| formula | space group | theory | result | lab value |
|---|---|---|---|---|
| orthorhombic zinc tin nitride | Pna21 | r2SCAN meta-GGA | calculated least direct gap 0.53 eV | - |
| bismuth sesquioxide | P-1 | HSE06 hybrid DFT | calculated least direct gap 2.96 eV | Bi2O3 (β, tetragonal, P-421c): band gap 2.58 eV |
| SrB2O2S2 | C2/c | r2SCAN meta-GGA | calculated least direct gap 4.67 eV | - |
| SnMgK2 | Cmcm | HSE06 hybrid DFT | calculated least direct gap 0.25 eV; calculated band gap with spin-orbit coupling 0.14 eV | - |
| GeSiS3 | P21/c | HSE06 hybrid DFT | calculated least direct gap 2.89 eV; calculated band gap with spin-orbit coupling 2.88 eV | - |
| Ge2Si5H2 | Pm | r2SCAN+D4 | calculated least direct gap 1.15 eV | - |
| Gd3GaO6 | Cmc21 | HSE06 hybrid DFT | calculated least direct gap 5.43 eV; calculated band gap with spin-orbit coupling 5.26 eV | - |
| orthorhombic SiP2 | Pnma | HSE06 hybrid DFT | calculated least direct gap 2.09 eV | smallest direct gap 2.26 eV (orthorhombic layered, polarisation-resolved reflectance contrast) |